Computed values

When D03 Ta₃W (Fm3̄m, #225) is calculated with DFT-PBE, the bulk modulus is 222 GPa. Experiment gives Bi (R-3m) a work function of 4.4 eV (average over several experimental determinations). When the (10-11) surface of rhombohedral Bi (R-3m) (7.6 Å film) is calculated with DFT-PBEsol (remark: doubtful), the work function is 4.10 eV. When a (010) film of Sc₂Pt₃Si₂ (thickness ≈ 9 Å) is calculated with DFT-PBE, the density of states within about 0.2 eV of the Fermi level is 0.483 states/eV per atom. When a substitutional tin impurity at the tantalum site (Sn_Ta) in rhombohedral Li₂TaNbO₆ (R3̄, #148) (1 out of 4) is calculated with vdW-DF-C09 (remark: doubtful: the moment doesn't fit the electron count, so bands are partly filled on this k-mesh), the net spin moment of the cell is 0.672 μB and the largest spin moment on one atom is 0.050 μB. In experiments on AlAs (F-43m), the band gap is 2.2 eV (298 K). We ran HSE03 on wurtzite AlAs (P63mc) and found that its calculated widest gap near the Fermi level is 2.326 eV and its calculated gap between filled and empty levels is 2.326 eV. We ran vdW-DF on a (111) film of Ir (ca. 11 Å thick, outermost iridium exchanged for ruthenium) and found that its work function is 4.89 eV. When a substitutional tungsten impurity at the niobium site (W_Nb) in cubic TiNbCo₄ (F4̄3m, #216) (1 out of 4) is calculated with LAK (remark: doubtful), the net spin moment of the cell is 29.65 μB. When the (1 0 0) face of orthorhombic Mo₂CSi (Pmn2₁, #31) (film 6.0 angstroms in thickness) is calculated with DFT-PBEsol, the work function is 4.46 eV. We ran DFT (LDA) on a substitutional sulfur impurity at the chlorine site (S_Cl) (site 2 of 2) in monoclinic ordered KCl₀.₆Br₀.₄ (C2/m, #12) (dopant: S, 16.7%) and found that its net spin moment of the cell is 1 μB and its largest spin moment on one atom is 0.434 μB. When Co (fcc, Fm-3m) is measured, the work function is 5 eV. When the (0 0 1) face of face-centered cubic Co (film 7.0 angstroms in thickness) is calculated with revPBE, the work function is 3.99 eV. In the lab, SnO2 (rutile, P42/mnm) shows an ionisation energy of 8.5 eV. When the (100) surface of α-PbO2-type SnO2 (Pbcn) (7.1 Å film) is calculated with DFT-PBE, the ionization energy is 7.76 eV. When hexagonal ordered Hf₀.₅Zr₀.₅ (P6̄m2, #187) is calculated with DFT-PBE, the density of states within about 0.2 eV of the Fermi level is 0.907 states/eV per atom and the mean Fermi velocity is 3.112 10⁵ m/s. We ran DFT-PBEsol on the (1 1 0) face of tetragonal CrSi₂ (I4/mmm, #139) (film 10.9 angstroms in thickness) (remark: doubtful) and found that its surface energy is 2.30 J/m². We ran DFT-PBE on the (112̄0) face of trigonal PtCuAl₃ (P3m1, #156) (film 4.2 angstroms in thickness) and found that its surface energy is 1.21 J/m². When Cd2HgS3 (P3m1) is calculated with PET-OMat-S (machine-learned potential), the elastic constant C44 is 15.44 GPa, the Poisson's ratio (Hill average) is 0.347, the longitudinal speed of sound in a polycrystal is 3.717 km/s, the transverse speed of sound in a polycrystal is 1.800 km/s and the elastic Debye temperature is 202.3 K. We ran AM05 on a (110) film of MoCoSi (film thickness ~8 Å, plane indexed on the ordered lattice) and found that its electron affinity is 4.69 eV. Experiment gives CdTe (phase not stated) an ionisation energy of 5.78 eV (photothreshold). We ran DFT-PBE on the (10-10) surface of wurtzite CdTe (P63mc) (16.1 Å film) and found that its ionization energy is 5.30 eV. In the lab, Mg0.25Zn0.75O (alloy, P63mc) shows a band gap of 3.83 eV (film, optical absorption). When monoclinic ordered Mg₀.₂₅Zn₀.₇₅O (Cm, #8) is calculated with HSE06@PBE, the calculated smallest direct gap is 3.127 eV. We ran DFT (r2SCAN) on the (0 0 1) face of orthorhombic MgTiN₂ (Pnma, #62) (film 3.6 angstroms in thickness) and found that its ionization energy is 4.82 eV. When the (1 1 0) face of cubic CsKS (F4̄3m, #216) (film 5.5 angstroms in thickness) is calculated with HSE06@PBE, the electron affinity is 1.16 eV. When a substitutional nitrogen impurity at the oxygen site (N_O) (site 1 of 5) in orthorhombic TaNbO₅ (Pmc2₁, #26) (dopant: N, 10%) is calculated with DFT-PBE, the net spin moment of the cell is 1 μB and the largest spin moment on one atom is 0.617 μB. We ran r2SCAN+rVV10 on a neutral Ru vacancy in RuB2 (Pmmn) (24-atom cell) and found that its density of states within about 0.4 eV of the Fermi level is 0.240 states/eV per atom. We ran PET-OMat-S (machine-learned potential) on orthorhombic ordered In₀.₁₂₅Ga₀.₁₂₅Al₀.₇₅ (Immm, #71) and found that its bulk modulus is 60 GPa. We ran DFT (LDA) on a neutral C vacancy in LuNi2B2C (I4/mmm) (30-atom cell) and found that its mean outward shift of the defect site's first shell of neighbours is 0.009 Å and its largest shift of a host atom is 0.071 Å. In experiments on Ti (phase not stated), the mean surface energy is 1.69 J/m² (at melting point). We ran revPBE on the (1 1 1) face of fcc Ti (film 4.7 angstroms in thickness) (remark: doubtful: it includes the strain energy of another functional's geometry) and found that its surface energy is 1.71 J/m². We ran DFT-PBE on a neutral Fe vacancy in FePtNi6 (P4/mmm) (32-atom cell) and found that its density of states within about 0.4 eV of the Fermi level is 1.292 states/eV per atom, its spin polarisation near the Fermi level is -53.82 %, its net spin moment of the cell is 24.68 μB and its largest spin moment on one atom is 2.862 μB. We ran DFT-PBEsol on a neutral O vacancy (site 8 of 8) in Cd3Al2SnO8 (Cm) (28-atom cell) and found that its largest shift of a host atom is 0.337 Å. When the (001) surface of MoPt2-type VPt2 (Immm) (12.6 Å film) is calculated with DFT-PBEsol, the density of states within about 0.2 eV of the Fermi level is 1.121 states/eV per atom. In experiments on unstrained AlSb (F-43m), the band gap is 1.58 eV (indirect). When AlSb (I-4m2) (under -1.5% of biaxial strain in the (001) plane) is calculated with DFT (LDA), the calculated widest gap near the Fermi level is 0.978 eV and the calculated gap between filled and empty levels is 0.978 eV. We ran PBEsol+D3 on the (112̄0) face of hexagonal MgZnNF (P6̄m2, #187) (film 5.3 angstroms in thickness) and found that its electron affinity is 3.21 eV. We ran DFT-PBEsol on tetragonal FeRu₃Zn₂Ge₂ (I4mm, #107) (remark: doubtful: it includes the strain energy of another functional's geometry) and found that its formation energy is -0.08 eV per atom. We ran DFT-PBE on a sheet of HfO₂ and found that its electron affinity is 3.06 eV.